Computed values

Q: What does vdW-DF-cx give for a sheet of ZrMo2O8 in #164 (3-layer slab)?
A: The EA is 5.7 eV.

Q: What does PBE+D3 give for a Cs2LiCl3(110) slab in #63 (slab thickness = 12.6 Å)?
A: The EA is 1.2 eV.

Task: estimate the PBEsol result for a Cd5S3SeTe(11-20) slab in #160 (slab thickness = 4.2 Å).
Answer: EA 3.8 eV

Q: What does r2SCAN give for a NaSb(001) slab in #14 (slab thickness = 5.5 Å)?
A: The EA is 2.2 eV.

Q: What does rev-vdW-DF2 give for a sheet of BN in #187 (layer number N = 1)?
A: The EA is 1.7 eV.
Experiment gives BN (cubic, F-43m) an electron affinity of -0.3 eV.

Q: What does PBEsol give for a sheet of PbSe in Cmcm (2 layers)?
A: The EA is 3.5 eV.
Experimentally, PbSe (Fm-3m) has an electron affinity of 4.2 eV.

Q: What does HSE06@PBE give for the (001) surface of rutile SnO2 in P42/mnm (8.1 Å film)?
A: The EA is 5.9 eV.
Experiment gives SnO2 (P42/mnm) an electron affinity of 4.8 eV.

Q: What does HSE06@PBE give for a sheet of TlF-I (layer number N = 1)?
A: The EA is 2.0 eV.

Task: estimate the PBEsol result for a Ga2NP(11-20) slab in #160 (slab thickness = 7.1 Å).
Answer: EA 4.4 eV

Q: What does RPBE give for a MgCd3SSe3(11-20) slab in #160 (slab thickness = 10.6 Å)?
A: The EA is 3.8 eV.

Task: estimate the PBE result for a beta-Ga2O3(100) slab in #12 (slab thickness = 17.9 Å).
Answer: EA 4.9 eV
In experiments on it, the electron affinity is 4 eV (single crystal, (100) face, photoemission spectroscopy).

Q: What does HSE06 give for the (11-20) surface of CsRbSnF6 in P3m1 (6.2 Å film)?
A: The EA is 1.9 eV.

Task: estimate the PBE0@PBE result for a sheet of WMoO6 in #6 (2-layer slab) (remark: doubtful).
Answer: EA 6.2 eV

Q: What does r2SCAN give for the (100) surface of GaAl4P5 in I-4m2 (7.8 Å film)?
A: The EA is 4.3 eV.

Task: estimate the HSE06@PBE result for a sheet of W2SSe3 in Pmn21 (3 layers) (remark: doubtful).
Answer: EA 4.0 eV

Q: What does BLYP give for an ilmenite-type MgTiO3(0001) slab (slab thickness = 13.9 Å)?
A: The EA is 2.2 eV.